crystal & space group & experiment & theory & remark & formation energy [eV/atom] \\
\hline
Sr2CAs2BrI & Cm & - & LDA & doubtful: it includes the strain energy of another functional's geometry & -0.85 \\
ZrTiSi & P4/nmm & - & WC & - & -0.82 \\
V2SiMoC4 & P3m1, #156 & - & RPA@r²SCAN & - & 0.23 \\
RbAgZnSe2 & Cmme & - & r2SCAN & - & -0.84 \\
Hf4NiSi & I422, #97 & - & SCAN & - & -0.51 \\
low-pressure Mg3BN3 & - & - & PET-OMat-S (machine-learned potential) & - & -0.92 \\
Y2PtAg & Amm2, #38 & - & r2SCAN & - & -0.85 \\
FrAlTe2 & P6_3/mmc, #194 & - & r2SCAN & - & -0.74 \\
delta-AuSn & P6_3/mmc, #194 & formation enthalpy = -30.5 kJ/mol (at 273 K, by metal solution calorimetry) & RPA@r²SCAN & - & -0.12 \\
La2Hf2O7 & C2/m & - & r²SCAN+D3(BJ)-ATM & - & -3.69 \\
TaNi & Cmcm & - & PET-OMat-S (machine-learned potential) & - & -0.20 \\
PdAuNiSn & P3m1, #156 & - & PBEsol & - & -0.06 \\
Ni4PdPt3 & I4/mmm & - & r²SCAN+rVV10 & - & -0.09 \\
Pt3AuZn4 & P4/mmm, #123 & - & LDA+SOC & doubtful: it includes the strain energy of another functional's geometry & -0.44 \\
Mg2AuGa3 & Pmm2, #25 & - & rMS-RPBEl & doubtful: it includes the strain energy of another functional's geometry & -0.29 \\
Hg4BrCl5I2 & Fmm2, #42 & - & PET-OMAD-S+D3(BJ) (machine-learned potential) & doubtful: it relaxed to a cell whose proportions differ from the given one's by over 8% & -0.63 \\
B4As3N & P-43m, #215 & - & RPA@r²SCAN & - & 0.03 \\
ZrNbMo & I4mm, #107 & - & RPA@r²SCAN & - & -0.01 \\
Ag8SnGe3 & P1 & - & PBEsol & - & 0.08 \\
Mo2ReS5Te & Cm & - & r²SCAN+D3(BJ) & - & -0.74 \\
YAs2P & Pm, #6 & - & HSE06 & doubtful: it includes the strain energy of another functional's geometry & -0.86 \\
KAu2SbSe4 & I-42m, #121 & - & r2SCAN & doubtful: it relaxed to a cell whose proportions differ from the given one's by over 8% & -0.30 \\
TaPt & P4/nmm & - & HSE06 & doubtful: it includes the strain energy of another functional's geometry & -0.78 \\
NbWSi & Fmmm & - & vdW-DF3-opt2 & - & -0.34 \\